DFT results

Mo<sub>2</sub>NbO<sub>6</sub>Ti (space group R3), at 5 GPa by r2SCAN → lattice constant a 4.924 Å, lattice constant c 15.48 Å, density 6.571 g/cm³, mean distance to the nearest neighbour 2.014 Å, shortest distance from Ti to its first shell of neighbours 1.947 Å, longest distance from Ti to its first shell of neighbours 2.074 Å
AuMn<sub>3</sub>N (space group P-4m2), -1.5% biaxial strain in the (110) plane by r2SCAN → computed band gap 0.00 eV
NiSi<sub>4</sub>TiW<sub>2</sub> (space group Pm), +1.2% uniaxial strain along [010] by r2SCAN+rVV10 → volume 13.6 Å³/atom
LaRuSi<sub>2</sub>V (space group I-4m2) by PET-OMat-S (machine-learned potential) (remark: without LO-TO splitting) → highest zone-center phonon frequency 367 cm-1
TiGaBr6 (space group R-3) by SevenNet-0 (machine-learned potential) → shear modulus (Hill average) 12.31 GPa, Young's modulus (Hill average) 29.16 GPa, elastic constant C11 26.62 GPa, elastic constant C12 3.01 GPa, elastic constant C13 10.50 GPa, elastic constant C33 46.67 GPa
W3Nb3Pt2 (space group Pmm2) by PET-OMat-S (machine-learned potential) (remark: without LO-TO splitting) → highest zone-center phonon frequency 331 cm-1
GeMoSi<sub>2</sub>Ti<sub>4</sub> (space group Cmcm) by PBEsol → formation energy -0.55 eV/atom
CF<sub>5</sub>NS<sub>2</sub> (space group P-1) by HSE06+D3 (remark: doubtful: two programs disagree under rev-vdW-DF2) → lattice constant a 4.842 Å, lattice constant b 7.318 Å, lattice constant c 7.945 Å; vs experiment: a = 4.851, b = 7.407, c = 7.946 Å (single crystal, low-temperature single-crystal X-ray diffraction, on the paper's own axes)
B5PBi2Sb2 (space group I-4m2) by SCAN (remark: doubtful: it includes the strain energy of another functional's geometry) → formation energy 0.53 eV/atom
Cu<sub>2</sub>Fe<sub>3</sub>Ir<sub>3</sub> (space group Cmmm), -1.2% biaxial strain in the (001) plane by PBEsol → density of states within about 0.2 eV of the Fermi level 0.932 states/eV per atom, spin polarisation near the Fermi level 6.08 %, largest spin moment on one atom 2.553 μB, energy relative to the unstrained cell 3.887 meV/atom, mean in-plane stress, positive in tension -4.213 GPa
AgScSrTe<sub>3</sub> (space group Cmcm) by PBE0-1/3 → computed band gap 2.05 eV
Ag<sub>3</sub>CoCu<sub>2</sub> (space group C2/m), spins 120° spiral by PBEsol (remark: doubtful) → energy relative to the parallel start 74.17 meV per Co atom
CoRh<sub>2</sub>W (space group Ama2) by PBEsol → density of states within about 0.2 eV of the Fermi level 0.714 states/eV per atom, spin polarisation near the Fermi level 1.77 %, largest spin moment on one atom 0.607 μB
Zn2B2SiO7 (space group P-421m) by r2SCAN → formation energy -2.33 eV/atom
LiLu2FeO6 (space group R-3), spins parallel by HSE06 → computed band gap 2.44 eV
HgMg<sub>6</sub>S<sub>2</sub>Te<sub>8</sub>Zn<sub>3</sub> (space group Cm), -1% biaxial strain in the (100) plane by PET-MAD-S 1.6+D3(BJ) (machine-learned potential) → volume 29.2 Å³/atom